First-principles data

ScIn2GaO6 [R3] | LDA (remark: without LO-TO splitting) | top optical phonon: 637 cm⁻¹
CoCu2Al3 [Fmm2], at 10 GPa | SCAN | density of states within about 0.2 eV of the Fermi level: 0.379 states/eV per atom
Zn3SSeTe [P3m1] | PBEsol | hole mass (harmonic mean over directions): 0.208 m_e | shear modulus (Hill average): 27.88 GPa | Young's modulus (Hill average): 72.71 GPa | elastic constant C11: 104.3 GPa | elastic constant C12: 41.07 GPa
SrCaCd4Sb4 [P-3m1], +1% biaxial strain in the (0001) plane | PBE | density of states at the Fermi level: 0.016 states/eV per atom
B1 TaC, +2.25% biaxial strain in the (110) plane, other dimensions held | PET-OMat-S (machine-learned potential) | energy relative to the unstrained cell: 24.30 meV/atom | mean in-plane stress, positive in tension: 14.74 GPa
Ni3Ru [R-3m] | PET-OMat-S (machine-learned potential) | bulk modulus: 218 GPa
KScPb2O6 [Amm2] | r2SCAN+rVV10 | computed band gap: 0.00 eV
ScAuGa [P63mc], +0.8% biaxial strain in the (0001) plane | AM05 | density of states within about 0.2 eV of the Fermi level: 0.693 states/eV per atom
anatase TiO2, -2% uniaxial strain along [001] | revPBE (remark: without LO-TO splitting) | top optical phonon: 588 cm⁻¹ [experiment: unstrained TiO2 (anatase, I41/amd): highest zone-centre phonon = 639 cm⁻¹ (powder, Raman)]
Ni2AlAs [Pmn21], +1.6% biaxial strain in the (001) plane | PBE | volume: 13.7 Å³ per atom
K2SnGeCl6 [Pm] | AM05 | computed band gap: 2.64 eV
HoRu2Sn2 [I4/mmm] | PBEsol | volume: 21.1 Å³ per atom
AlInN2 [Cm], +1.5% biaxial strain in the (001) plane | r²SCAN (remark: without LO-TO splitting) | top optical phonon: 706 cm⁻¹
ordered Hf0.5Zr0.5O2 [R-3m] | MACE-MPA-0 (machine-learned potential) | energy of formation: -3.55 eV per atom
SrPbF4 [R-3m] | PBE | computed smallest direct gap: 5.002 eV
Fe2Co [Fmmm], +1.5% biaxial strain in the (010) plane, other dimensions held | PET-OMat-S (machine-learned potential) | energy relative to the unstrained cell: 6.226 meV/atom | mean in-plane stress, positive in tension: 5.690 GPa